* AlYGe (space group #63): r2SCAN meta-GGA volume per atom 20.3 Å³ per atom [expt.: volume = 20.31 Å³/atom (diffraction)]
* Rb2W2O7 (space group P21/c): r2SCAN meta-GGA volume per atom 15.5 Å³ per atom
* Tl2SeS (space group Fmmm): rev-vdW-DF2 volume per atom 27.6 Å³ per atom
* AlTi3O (space group #63): r2SCAN meta-GGA volume per atom 13.7 Å³ per atom
* trigonal selenium: r2SCAN+rVV10 volume per atom 27.0 Å³ per atom [expt.: volume = 27.26 Å³/atom (diffraction)]
* OsTaSb (space group #216): r2SCAN meta-GGA volume per atom 19.8 Å³ per atom
* TaNaN2 (space group #227): r2SCAN meta-GGA volume per atom 11.4 Å³ per atom
* TeOF2 (space group #4): r2SCAN+rVV10 volume per atom 14.6 Å³ per atom [expt.: volume = 15.07 Å³/atom (diffraction)]
* HfY2N3 (space group #71): r2SCAN meta-GGA volume per atom 13.4 Å³ per atom
* beta-VTeO4 (space group P21/c): r2SCAN meta-GGA volume per atom 13.5 Å³ per atom [expt.: volume = 13.41 Å³/atom (diffraction)]
* FeSrSbO5 (space group #55): r2SCAN meta-GGA volume per atom 13.2 Å³ per atom
* lithium nitride (space group #194): HSE06+D3 volume per atom 7.5 Å³ per atom [expt.: Li3N (P6/mmm): volume = 11.36 Å³/atom (diffraction)]